When LuSi2NbO8 [I-4m2] is calculated with DFT (PBEsol), the hole mass (harmonic mean over directions) is 6.018 m_e, the shear modulus (Hill average) is 99.69 GPa, the Young's modulus (Hill average) is 258.9 GPa, the elastic constant C11 is 400.4 GPa and the elastic constant C12 is 63.42 GPa. In the lab, unstrained SnS2 (2H, P-3m1) shows a band gap of 2.2 eV (indirect). We ran RS-DDH on tin(IV) sulfide [#227] (-3.6% uniaxial strain along [001], other dimensions held) and found that its calculated band gap is 2.10 eV. When Hf5Cr [Cmmm] (on the lattice of Ti5Cr) is calculated with r2SCAN meta-GGA, the mean distance to the nearest neighbour is 2.630 Å and the mean distance from the Hf site to its first shell of neighbours is 2.923 Å. When Ir2CoNi [#12] is calculated with LDA (VWN), the calculated band gap is 0.00 eV. When HfRuI6 [#162] (-0.75% biaxial strain in the (0001) plane) is calculated with r2SCAN+D3(BJ), the volume is 35.7 Å³ per atom. We ran AK13 on MgCd2Zn5O8 [P3m1] and found that its hole mass (harmonic mean over directions) is 1.126 m_e. We ran r2SCAN meta-GGA on ordered Mg0.5Hg0.5Te [#156] (at 3 GPa) and found that its lowest optical phonon at the zone centre (negative if imaginary) is 20.00 cm⁻¹, its mean lattice thermal conductivity at 300 K is 1.054 W/(m K), its lattice thermal conductivity across the c axis at 300 K is 1.240 W/(m K), its lattice thermal conductivity along the c axis at 300 K is 0.683 W/(m K) and its mean lattice thermal conductivity at 300 K with a single isotope of each element is 1.058 W/(m K). When Cd6S3Se2Te [P-4m2] is calculated with Stillinger-Weber (force field) (remark: without LO-TO splitting), the highest zone-center phonon is 367 cm⁻¹. We ran DFT (PBEsol) on CuAuSn [#129] and found that its volume is 19.0 Å³ per atom. When PdFe8 [#139] is calculated with r2SCAN+rVV10, the density of states within about 0.2 eV of the Fermi level is 0.502 states/eV per atom, the spin polarisation near the Fermi level is -53.73 % and the largest spin moment on one atom is 2.932 μB. We ran DFT-LDA on ordered In0.75Ga0.25Sb0.25As0.75 [#38] (remark: without LO-TO splitting) and found that its highest zone-center phonon is 238 cm⁻¹. When Ga4NP2As [#121] (+5.4% shear strain between [110] and [001]) is calculated with DD-r2SCANH, the calculated band gap is 1.40 eV. When NbTi2AlB [P4/mmm] is calculated with PET-MAD-S 1.6 (machine-learned potential), the lowest optical phonon at the zone centre (negative if imaginary) is 190.0 cm⁻¹. When IrPtSi2 [Pmn21] is calculated with HSE06 hybrid DFT, the density of states within about 0.2 eV of the Fermi level is 0.103 states/eV per atom. When ordered SbGaS2.5Se0.5 [#5] is calculated with DFT (PBEsol), the volume is 24.4 Å³ per atom. When SrLu2S2H4 [#139] is calculated with CHGNet 0.3.0 (machine-learned potential), the volume is 14.5 Å³ per atom. We ran PET-MAD-S 1.6 (machine-learned potential) on Cu2ZnPbO4 [#12] and found that its volume is 13.4 Å³ per atom. When BeZn5S4Se2 [#156] is calculated with optB86b-vdW, the hole mass (harmonic mean over directions) is 0.418 m_e. When MnZnSn2O6 [#146] is calculated with DFT (PBEsol), the density of states within about 0.2 eV of the Fermi level is 0.234 states/eV per atom, the spin polarisation near the Fermi level is 96.56 %, the shear modulus (Hill average) is 41.70 GPa, the Young's modulus (Hill average) is 114.9 GPa, the elastic constant C11 is 279.8 GPa and the elastic constant C12 is 151.2 GPa. When CaCu4Cd [#216] is calculated with DFT-LDA, the density of states within about 0.2 eV of the Fermi level is 0.579 states/eV per atom. In experiments on Rb2NaRhF6 (Fm-3m), the volume is 15.31 Å³/atom (diffraction). When Rb2NaRhF6 [#225] is calculated with r2SCAN meta-GGA, the volume is 15.1 Å³ per atom. We ran DFT (PBEsol) on RbKAuAs [P21/m] (remark: doubtful) and found that its mean electronic relative permittivity is 7.306 and its long-wavelength refractive index (mean over directions) is 2.703. When ordered Ga0.25Al0.75As0.25Sb0.75 [#156] (-1.2% uniaxial strain along [0001]) is calculated with r2SCAN+SOC, the energy relative to the unstrained cell is 1.482 meV/atom and the uniaxial stress, positive in tension is -1.426 GPa. When BeCN2 [#122] (at 6 GPa) is calculated with DFT (PBEsol), the volume is 8.7 Å³ per atom. When Si7C [#25] (-1.6% uniaxial strain along [100]) is calculated with MEAM (force field), the volume is 17.4 Å³ per atom. We ran HSE06 hybrid DFT on ordered Zr0.5Ti0.25Hf0.25N [#156] and found that its volume is 11.2 Å³ per atom. We ran optB88-vdW on Nb2VZn [P4/mmm] and found that its density of states within about 0.2 eV of the Fermi level is 0.874 states/eV per atom and its mean Fermi velocity is 3.327 10⁵ m/s. We ran DFT-LDA on CaAg2Sn [Fm-3m] (remark: doubtful: it includes the strain energy of another functional's geometry) and found that its formation energy is -0.38 eV per atom. When ScCu4Cd [F-43m] is calculated with r2SCAN meta-GGA, the lattice constant a is 6.992 Å, the density is 7.997 g/cm³, the mean distance to the nearest neighbour is 2.611 Å, the shortest distance from Cu to its first shell of neighbours is 2.467 Å and the longest distance from Cu to its first shell of neighbours is 2.477 Å. When KTlTeSe4 [#8] is calculated with DFT (PBEsol) (remark: doubtful), the static dielectric constant is 30.4. We ran WC on PbTe3 [#123] (remark: doubtful) and found that its density of states within about 0.2 eV of the Fermi level is 0.454 states/eV per atom and its mean Fermi velocity is 10.07 10⁵ m/s. When Ge7C [#38] (-1.6% biaxial strain in the (001) plane) is calculated with HSE12, the volume is 19.4 Å³ per atom.